Simulation summary

compound  symmetry  system  method  remark  result  lab value
tetragonal TaCuAl2  P4/mmm  -  LDA  -  lowest zone-center optical phonon frequency (negative if imaginary) 129.4 cm⁻¹  -
cubic ordered TaW0.5Mo0.5  Fm-3m  -  PBEsol  -  N(E) within ~0.2 eV of EF 0.664 states/eV per atom; average electron speed at the Fermi level 7.175 10⁵ m/s  -
SrSc2O4  Ama2  +0.5% biaxial strain in the (010) plane  r2SCAN  -  computed electronic band gap 4.03 eV  -
monoclinic YCuSnSe2S  Cc  +2.4% biaxial strain parallel to (100)  PBEsol  -  lowest zone-center optical phonon frequency (negative if imaginary) 36.96 cm⁻¹  -
rhombohedral BaRuF6  R-3m  -  optPBE-vdW  -  heat of formation -2.80 eV atom⁻¹  -
Au2SiSb  R3m  on the lattice of Au2GaSb  PBEsol  -  resistivity–mean free path product in the basal plane 9.153 10⁻¹⁶ Ω m²; ρ0 × λ (∥ c) 9.582 10⁻¹⁶ Ω m²  -
hexagonal VSi2  P6_222  using the HfSi2 cell parameters  optB88-vdW  -  N(E) within ~0.2 eV of EF 0.695 states/eV per atom  -
GaBN2  P-4m2  -  r2SCAN50  -  volume 8.2 Å^3/atom  -
rhombohedral In2Au3Sb5  R3m  -  PET-MAD-S 1.6 (machine-learned potential)  -  G_Hill 6.60 GPa; E_VRH 19.04 GPa; C11 67.89 GPa; C12 50.64 GPa; C13 49.02 GPa; C33 64.61 GPa  -
hcp Al  P6_3/mmc  +1.6% axial strain along [0001] at fixed cross-section  vdW-DF2  -  lowest zone-center optical phonon frequency (negative if imaginary) 108.3 cm⁻¹  -
TaNb2N3  P4/mmm  -  optB86b-vdW  without LO-TO splitting  ω_max(Γ) 558 cm⁻¹  -
Cs2NiF5  P4/mmm  -3.6% uniaxial strain along [001], other dimensions held  r2SCAN  -  max. Γ phonon freq. (computed cell) 574.2 cm⁻¹; maximum atom-resolved spin moment 0.824 μB; energy relative to the unstrained structure 7.298 meV per atom; stress along the uniaxial loading direction (positive for tension) -3.307 GPa  -
Ga2AlBP4  Amm2  -  LDA  doubtful: it includes the strain energy of another functional's geometry  heat of formation -0.27 eV atom⁻¹  -
trigonal InAu2ZnGa  P3m1  -  PET-MAD-S 1.6 (machine-learned potential)  -  volume 19.9 Å^3/atom  -
SrTiPt2In  I-4m2  -  r2SCAN  -  density 9.814 g/cm³; mean nearest-neighbour distance 2.791 angstrom; lattice constant a 4.291 angstrom; unit cell dimension c 11.77 angstrom; average nearest-neighbor distance at the 4-coordinate In site 2.693 angstrom  -
monoclinic LaLuNb2O8  Cm  +2% biaxial strain parallel to (001), zero out-of-plane strain  r2SCAN  -  lowest zone-center optical phonon frequency (negative if imaginary) -91.72 cm⁻¹; average high-frequency dielectric constant 4.806; long-wavelength refractive index n∞ averaged over polarisation directions 2.192  -
trigonal LaAlWO6  P312  -  HSE06  -  computed Eg (direct) 4.596 eV  -
trigonal TaNb5S6  P-31m  +3% biaxial strain parallel to (0001)  HSE06  -  lowest zone-center optical phonon frequency (negative if imaginary) 65.37 cm⁻¹  -
triclinic ordered Al0.75Ga0.25O  P1  -  evGW@r2SCAN  -  computed Eg (direct) 5.205 eV  -
C15 ZrCo2  Fd-3m  -  TM  -  heat of formation -0.29 eV atom⁻¹  formation enthalpy = -107 kJ/mol, or -0.371 eV/atom (298 K, direct synthesis calorimetry)
tetragonal RbGaTe2  I4/mcm  -  HSE06  -  volume 35.2 Å^3/atom  -
inverse spinel Mg2SnO4  Imma  -  SCAN0  -  computed Eg (direct) 5.538 eV  -
BaNa2SnS2Se2  C2  -  PBEsol  without LO-TO splitting  ω_max(Γ) 333 cm⁻¹  -
orthorhombic Pb2HgSTe2  Imm2  -  r2SCAN  -  lowest zone-center optical phonon frequency (negative if imaginary) -52.16 cm⁻¹  -
tetragonal Na2InGaSe4  I-4  -  SCAN  -  computed electronic band gap 2.09 eV  -
trigonal InGa5P3Sb3  P3m1  -2% biaxial strain parallel to (11-20)  PBEsol  without LO-TO splitting  ω_max(Γ) 361 cm⁻¹  -
tetragonal Mg3Cd2ZnS6  P-4m2  -  PET-OMat-S (machine-learned potential)  -  C44 28.22 GPa; VRH Poisson's ratio 0.339; polycrystalline longitudinal sound velocity 5.048 km s⁻¹; polycrystalline transverse sound velocity 2.494 km s⁻¹; Debye temperature from elastic constants 290.7 K  -
tetragonal ZnGa2SiN4  I-42m  -  PBEsol+D3(BJ)  -  computed Eg (direct) 2.525 eV  -
tetragonal Nb6Mn4AgPd  I4/mmm  -  MS0  -  N(E) within ~0.4 eV of EF 0.612 states/eV per atom  -
LiZnP  P63mc  -  PBEsol  -  bulk modulus B 73 GPa  -
Cd2GeSiP4  I-4  -  r2SCAN  -  static dielectric constant κ 12.7  -
tetragonal Y2AgCu3  P4mm  -  PET-OMat-S (machine-learned potential)  -  lowest zone-center optical phonon frequency (negative if imaginary) 54.56 cm⁻¹  -